Simulation summary

Q: What does optB86b-vdW give for BiGaS3 in Ama2, orthorhombic?
A: The average volume per atom is 25.7 Å³ per atom.

Q: What does DFT (r2SCAN) give for LaZnGa in Pnma, orthorhombic?
A: The average volume per atom is 22.6 Å³ per atom.

Q: What does DFT (r2SCAN) give for NASICON lithium titanium phosphate?
A: The average volume per atom is 12.2 Å³ per atom.
In the lab, LiTi2(PO4)3 (R-3c) shows a volume of 12.11 Å³/atom (diffraction).

Task: estimate the DFT-PBE result for BaGdSb in I4/mmm, tetragonal.
Answer: average volume per atom 36.7 Å³ per atom